DFT results

formula  symmetry  system  theory  remark  highest Γ-point phonon frequency [cm-1]  experimental value
antifluorite dilithium oxide  -  +1% biaxial strain in the (111) plane  PET-MAD-S 1.6 (machine-learned potential)  without LO-TO splitting  555  unstrained Li2O (antifluorite, Fm-3m): highest zone-centre phonon = 520 cm⁻¹ (powder, Raman spectroscopy)
ordered LiTa0.5Nb0.5O3  R3  -  DFT-r2SCAN  without LO-TO splitting  903  -
SeMoO6  P6/mmm  -  PET-OMAD-S (machine-learned potential)  without LO-TO splitting  1007  -
ordered Hf0.5Zr0.5GeO4  I-4m2  -  DFT-PBE  without LO-TO splitting  861  -
GeSi2N4  Imma  +0.8% biaxial strain in the (001) plane  DFT-PBE  without LO-TO splitting  869  -
ordered VSn0.5Ge0.5H  Pmm2  -  PET-OMat-S (machine-learned potential)  without LO-TO splitting  1384  -
nickelous oxide  P42/mmc  -  DFT (LDA)  without LO-TO splitting  694  NiO (R-3m): highest zone-centre phonon = 398.6 cm⁻¹ (295 K, infrared reflectivity)
fluorite-type CoSi2  Fm-3m  -  DFT-r2SCAN  without LO-TO splitting  351  -